Calculated properties

Sc2ZnAl (P4/mmm), +1% biaxial strain in the (110) plane | PET-OMAD-S (machine-learned potential) | energy relative to the unstrained cell: 1.923 meV/atom | mean in-plane stress, positive in tension: 1.657 GPa
Ti4NiCu3 (P4mm, No. 99) | DFT-r2SCAN | lowest optical phonon at the zone centre (negative if imaginary): 54.50 cm⁻¹
rock-salt SrO (Fm-3m), +1.2% biaxial strain in the (110) plane | DFT-PBEsol | volume: 17 Å³ per atom; vs experiment: unstrained SrO (Fm-3m): volume = 17.01 Å³/atom (diffraction)
LaPd4In2 (I4/mmm, No. 139) | vdW-DF2 | density of states within about 0.2 eV of the Fermi level: 0.491 states/eV per atom
Ba2AlTaO6 (Fm-3m, No. 225), at 10 GPa | GW (G0W0@PBEsol) | calculated smallest direct gap: 5.384 eV
AlSiP (P3m1, No. 156) | GW (G0W0@r2SCAN) | calculated smallest direct gap: 2.852 eV
YIr (P63/mmc, No. 194), on the lattice of LaIr | DFT-HSE06 (remark: doubtful) | density of states within about 0.2 eV of the Fermi level: 0.475 states/eV per atom
half-Heusler TiRhSb | DFT-HSE06 | calculated band gap: 1.5 eV
CsAuS2 (P4/mbm, No. 127) | DFT-r2SCAN | calculated band gap: 1.3 eV
In3GaAsBi3 (R3m) | DFT-PBEsol | formation energy: 0.0 eV per atom
Ta3Mo3Al2C4 (P-3m1, No. 164) | DFT-PBEsol | formation energy: -0.4 eV per atom
Au2Zn3 (R-3m, No. 166) | DFT-HSE06 | density of states within about 0.2 eV of the Fermi level: 0.188 states/eV per atom